With HSE06, we obtain for CrSeI (P2_1/m) (remark: doubtful) a me* of 0.54 m_0. With BEEF-vdW, we obtain for a (010)-oriented In5ZnPd6 surface (C2/m) (film thickness 6.8 Å) a calculated energy gap of 0.00 eV. With Stillinger-Weber (force field), we obtain for ordered Cd0.25Zn0.75S0.25Te0.75 (Amm2) a B0 of 59 GPa. Calculations on GaPt3Sr2Si4 (C222) with r²SCAN yield a density of states N(E) averaged over approximately EF ± 0.4 eV of 0.349 states/eV per atom. Calculations on Cu3Au-type SnNi3 with GGA-PBEsol yield an average volume per atom of 12.4 Å3/atom. When SnNi3 (Pm-3m) is measured, the volume is 13.03 Å³/atom (diffraction). Calculations on a neutral gallium-on-yttrium antisite defect (next to 3 Ga and 4 Pt) in Ga3PtY4 (P1) (32-atom supercell, elemental reference states) with r²SCAN yield a formation energy of 1.88 eV. With r2SCAN+D3(BJ), we obtain for ScPd6Ga2 (C2/m) a formation energy per atom of -0.69 eV/atom. With r²SCAN, we obtain for Al3Zn2MgSb3Te3 (Cm) an average volume per atom of 29.7 Å3/atom. With MS1, we obtain for InAg2 (Pnma) (remark: doubtful: it includes the strain energy of another functional's geometry) a formation energy per atom of -0.07 eV/atom. With LDA, we obtain for Bi3Sb5P6Se2 (Cm) a density of states N(E) averaged over approximately EF ± 0.4 eV of 0.354 states/eV per atom. Calculations on La6As2S (C2/m) with r2SCAN+rVV10 yield a formation energy per atom of -1.29 eV/atom. With PET-OMat-S (machine-learned potential), we obtain for BaCuZn2 (R3m) a lowest zone-center optical phonon frequency (negative if imaginary) of 50.05 1/cm.